First-principles data

Sr6SeTe5 in C2/m, No. 12 | r2SCAN0 | theoretical minimum direct energy gap: 3.934 eV
sodalite-type zinc oxide | AM05 | theoretical minimum direct energy gap: 1.133 eV [experiment: ZnO (P63mc): band gap 3.4 eV]
Cs2CaH2F2 in I4/mmm, at 4 GPa | PBE0+SOC | theoretical minimum direct energy gap: 5.295 eV
Ba2SSe in P4/mmm, on the lattice of Sr2SSe | MS2 | theoretical minimum direct energy gap: 1.969 eV
ordered Sn0.25Si0.375Ge0.375 in Pm, No. 6, ε = +2% along [001], all other strain components zero | DFT (r2SCAN) (remark: doubtful: the gap is so narrow that the bands may be crossed or inverted) | theoretical minimum direct energy gap: 0.021 eV
Sc2PbHfO6 in R3, No. 146 | hybrid DFT (HSE06) | theoretical minimum direct energy gap: 4.301 eV | Voigt–Reuss–Hill shear modulus: 67.46 GPa | VRH-averaged elastic modulus E: 176.6 GPa | second-order elastic constant C11: 282.0 GPa | second-order elastic constant C12: 137.7 GPa | second-order elastic constant C13: 91.34 GPa
ordered Rb0.5Na0.5NbO3 in Pm, No. 6, fixed KNaNb2O6 cell | DFT (LDA) | theoretical minimum direct energy gap: 2.244 eV
BaCa2S3 in Immm, No. 71 | DFT (PBEsol) | theoretical minimum direct energy gap: 1.871 eV
Mg3PCl3 in Pm, No. 6 | SCAN | theoretical minimum direct energy gap: 2.455 eV
antimony trisulfide in P2_1/c, No. 14, under biaxial strain of +0.8% in the (010) plane | r2SCAN+D4 | theoretical minimum direct energy gap: 1.915 eV [experiment: unstrained Sb2S3 (Pnma): smallest direct gap 1.72 eV (single crystal, optical absorption)]
Pb4SSeTe2 in P3m1 | hybrid DFT (HSE06) | theoretical minimum direct energy gap: 1.394 eV | mh* (harmonic average over directions): 0.398 m_e
Mg2PbZnSe4 in I-42m, No. 121 | hybrid DFT (HSE06) | theoretical minimum direct energy gap: 2.888 eV
ordered Rb0.5Na0.5TaO3 in Fm-3m, No. 225 | r2SCANh | theoretical minimum direct energy gap: 3.402 eV
AuP2 in P21/c | hybrid DFT (HSE06) | theoretical minimum direct energy gap: 0.758 eV
KAlO2 in Pna21 | DD-r2SCANH | theoretical minimum direct energy gap: 7.944 eV
ordered SrBr0.75Cl1.25 in Pm, No. 6, [100], [010] shear strain component = +5.4% | r2SCAN+D3(BJ) | theoretical minimum direct energy gap: 5.597 eV